Simulation summary

According to PBEsol, Hf4N (No. 65) has an average volume per atom of 18.1 Å³ per atom. According to rev-vdW-DF2, In3S4 (C2/m) has an average volume per atom of 22.5 Å³ per atom. In experiments on In3S4 (Fd-3m), the volume is 22.02 Å³/atom (diffraction). According to PET-OMat-S (machine-learned potential), TiIr8 (No. 139) has an average volume per atom of 14.6 Å³ per atom. According to PBEsol, CuHg2AlSe4 (No. 82) has an average volume per atom of 24.8 Å³ per atom.